Calculated properties

According to r²SCAN, Hf4Ru5Zn (P4/mmm, No. 123) (under 10 GPa) has a V/N of 15.5 Å³/atom.

At the PBEsol level, GaAlN2 (P3m1, No. 156) (P3m1 configuration, 50% heteroatomic pairs) shows a V/N of 10.9 Å³/atom.

At the PBEsol level, In4NSb3 (R3m, No. 160) shows a V/N of 29.5 Å³/atom.

At the PBEsol level, HfTi2MoC2N2 (C2) (C2 order) shows a V/N of 10.3 Å³/atom.

According to MS-B86bl, CoCu (Pm-3m, No. 221) has a V/N of 11.1 Å³/atom.

According to r²SCAN, K2PbSnO4 (P-6m2, No. 187) has a V/N of 20.0 Å³/atom.

At the PBEsol level, TiNi3Ge2 (P63/mmc) (-2.4% uniaxial strain along [0001]) shows a V/N of 12.2 Å³/atom.

According to r²SCAN+rVV10, Al3Ga4N4P3 (Imm2, No. 44) (+1.5% [010] uniaxial strain) has a V/N of 14.6 Å³/atom.

According to PBEsol, Hf5Cd3 (P4/mmm, No. 123) has a V/N of 20.7 Å³/atom.

According to PBEsol, MnIrZn4 (C2/m, No. 12) (+0.5% [100] uniaxial strain) has a V/N of 13.4 Å³/atom.

At the PBEsol level, Cu2ZnSi2 (C2/m, No. 12) shows a V/N of 14.4 Å³/atom.

According to PBEsol, Hg2SiTe4 (I-42m, No. 121) has a V/N of 33.1 Å³/atom.

According to PBEsol, In5P3Sb2 (Imm2, No. 44) has a V/N of 28.8 Å³/atom.

According to r²SCAN, WRh2Al (P4/mmm, No. 123) ((100) biaxial strain, ε = +1%) has a V/N of 14.1 Å³/atom.

At the PBEsol level, ReNiSn (P-43m, No. 215) (under 10 GPa) shows a V/N of 15.7 Å³/atom.

According to PBEsol, SrZn2YTe4 (P2/m, No. 10) has a V/N of 28.2 Å³/atom.

According to HSE06+D3, NbSeSH (R3m, No. 160) (-3% [11-20] uniaxial strain) has a V/N of 15.3 Å³/atom.

At the PET-OMat-S (machine-learned potential) level, CuSn2Sb3 (Cc, No. 9) (under 4 GPa) shows a V/N of 30.3 Å³/atom.

At the SevenNet-l3i5 (machine-learned potential) level, Ti5Co4Pt (P4/mmm, No. 123) shows a V/N of 13.7 Å³/atom.

In experiments on unstrained NbCrN (P4/nmm), the volume is 11.36 Å³/atom (diffraction). According to SOGGA, NbCrN (P4/nmm, No. 129) ((100) biaxial strain, ε = -0.8%) has a V/N of 10.7 Å³/atom.

Experiment gives KO2Cl (Cmcm) a volume of 18.07 Å³/atom (293 K, diffraction). At the PBEsol level, KO2Cl (Cmcm, No. 63) shows a V/N of 17.7 Å³/atom.

Measurements on BaCu4As2 (R-3m) find a volume of 18.09 Å³/atom (diffraction). According to PBEsol, BaCu4As2 (R-3m, No. 166) has a V/N of 17.4 Å³/atom.

According to PET-OMAD-S (machine-learned potential), Ga4NPAs2 (I-42m, No. 121) has a V/N of 18.7 Å³/atom.

At the PET-MAD-S 1.6 (machine-learned potential) level, Rb2SiF6 (Fm-3m) shows a V/N of 16.5 Å³/atom.

In experiments on C10H8N2S2 (P21/c) at ambient pressure, the volume is 10.94 Å³/atom (153 K, diffraction). At the r²SCAN+D3(BJ)-ATM level, C10H8N2S2 (P21/c) (at 1 GPa) shows a V/N of 10.0 Å³/atom.

According to SevenNet-l3i5+D3(BJ) (machine-learned potential), Mg2SiTe4 (I-42m, No. 121) has a V/N of 32.9 Å³/atom.

At the HSE06 level, Cu6Sn (R-3m, No. 166) shows a V/N of 13.5 Å³/atom.

At the PBEsol level, Ni7AlGe2 (I4/mmm, No. 139) ((001) biaxial strain, ε = +1.5%) shows a V/N of 12.3 Å³/atom.

According to SevenNet-0 (machine-learned potential), TaMoCN (P3m1, No. 156) ((0001) biaxial strain, ε = +1%) has a V/N of 11.0 Å³/atom.

According to PET-OMAD-S (machine-learned potential), Fe2CoAl2Ga2 (Fmmm, No. 69) ((001) biaxial strain, ε = -3%) has a V/N of 12.2 Å³/atom.

At the r²SCAN level, Zn2InSb2 (P-3m1) shows a V/N of 25.0 Å³/atom.

At the PBEsol level, PbAg2GeO4 (I222, No. 23) (under 8 GPa) shows a V/N of 13.5 Å³/atom.